## WMoSe2Te2 (#156)
LDA+SOC results
remark: doubtful: it includes the strain energy of another functional's geometry
formation energy: -0.38 eV/atom

## Pb2ZnTe3 (#139)
PET-MAD-S 1.6 (machine-learned potential) results
shear modulus (Hill average): 15.97 GPa
Young's modulus (Hill average): 41.34 GPa
elastic constant C11: 54.15 GPa
elastic constant C12: 28.48 GPa
elastic constant C13: 12.31 GPa
elastic constant C33: 88.35 GPa

## cubic PbTiO3 (Pm-3m), started as Pm-3m
DFT (r2SCAN) results
volume: 12.2 Å³/atom
experiment: PbTiO3 (P4mm): volume = 12.68 Å³/atom (298 K, diffraction)

## Mn4Al11 (P-1), +1.2% biaxial strain in the (100) plane
DFT (PBE) results
longest distance from Al to its first shell of neighbours: 3.006 Å
strain normal to the (100) plane: -0.654 %

## monoclinic Li2MnO3
DFT (r2SCAN) results
magnetic moment: 0.00 μB/atom

## hcp Fe (P63/mmc)
PET-OMat-S (machine-learned potential) results
bulk modulus: 206 GPa
experiment: Fe (Im-3m): bulk modulus = 160 GPa (approximate value)

## Pd2GeSi (#6)
DFT (PBE) results
mean distance from the Pd site to its first shell of neighbours: 2.687 Å

## CuPt-ordered GaAlAs2 (R3m)
GW (G0W0 from PBE) results
theoretical band gap: 1.73 eV

## vanadium(III) oxybromide, 2D sheet, uniaxially strained by +4% along a shortest lattice vector, transverse dimensions unchanged
DFT (PBE) results
density of states within about 0.2 eV of the Fermi level: 0.768 states/eV per atom
spin polarisation near the Fermi level: 100 %
largest spin moment on one atom: 1.900 μB
energy relative to the unstrained cell: 10.46 meV/atom
uniaxial stress, positive in tension: 3.906 N/m

## 3C-silicon carbide (#216), biaxial ε_∥ = +3%, (001) plane
DFT (PBEsol) results
energy relative to the unstrained cell: 23.38 meV/atom
mean in-plane stress, positive in tension: 11.66 GPa

## GaAlN2 (#160), at a pressure of 3 GPa
DFT (PBEsol) results
volume: 10.8 Å³/atom

## ScAlN2 (#33), biaxial ε_∥ = -0.75%, (100) plane
DFT (PBEsol) results
lowest optical phonon at the zone centre (negative if imaginary): 142.5 cm⁻¹
mean electronic relative permittivity: 5.983
long-wavelength refractive index (mean over directions): 2.446